Simulation summary

When unstrained GaP (F-43m) is measured, the band gap is 2.26 eV (approximate).
Task: estimate the DFT-PBEsol result for zinc-blende gallium phosphide (under biaxial strain of -1.5% in the (001) plane).
Answer: calculated band gap 1.30 eV

When AlN (2H, P63mc) at ambient pressure is measured, the band gap is 6.2 eV (direct).
Q: What does GW (G0W0@PBEsol) give for wurtzite aluminum nitride (under 3 GPa)?
A: The calculated band gap is 5.91 eV.

In the lab, ZnS (F-43m) shows a band gap of 3.8 eV (cubic, single crystal).
Q: What does DFT-PBEsol give for zinc-blende ZnS?
A: The calculated band gap is 2.09 eV.

Task: estimate the WC result for RhCuAl2 (P4/mmm).
Answer: calculated band gap 0.00 eV

Q: What does DFT (LDA) give for RhGa (P213)?
A: The calculated band gap is 0.00 eV.

Q: What does BLYP give for In2NAs (R3m)?
A: The calculated band gap is 0.00 eV.

Task: estimate the optB88-vdW result for Pt2CuAl (P4/mmm).
Answer: calculated band gap 0.00 eV

Q: What does HSE06+D3(BJ) give for ZnCdTe2 (P-4m2)?
A: The calculated band gap is 1.80 eV.

As measured, HfSi2 (Cmcm) has a band gap of 0 eV (metallic, no gap).
Task: estimate the DFT-PBE result for HfSi2 (Fddd).
Answer: calculated band gap 0.00 eV

Task: estimate the WC result for WMoCSi (P3m1).
Answer: calculated band gap 0.00 eV

Experiment gives Be (P63/mmc) at ambient pressure a band gap of 0 eV (a metal, no gap).
Task: estimate the DFT (LDA) result for Be (P63/mmc) (at 4.5 GPa).
Answer: calculated band gap 0.00 eV

Q: What does DFT-PBEsol give for Li3Al2 (R-3m)?
A: The calculated band gap is 0.00 eV.

Q: What does HSE06@PBE give for antifluorite rubidium sulfide (uniaxially strained by +0.75% along [001])?
A: The calculated band gap is 2.90 eV.

Task: estimate the DFT-PBEsol result for tetragonal perovskite lead titanate (under biaxial strain of -1.6% in the (001) plane).
Answer: calculated band gap 1.73 eV

When MoB (I41/amd) is measured, the band gap is 0 eV (α, metallic, no gap).
Q: What does DFT-PBEsol give for MoB (molybdenum monoboride) (I41/amd)?
A: The calculated band gap is 0.00 eV.

Experiment gives ZrSiO4 (body-centred tetragonal, I41/amd) at ambient pressure a band gap of 6.5 eV (approximate).
Q: What does DFT-PBE give for zircon (ZrSiO4) (under 20 GPa)?
A: The calculated band gap is 5.06 eV.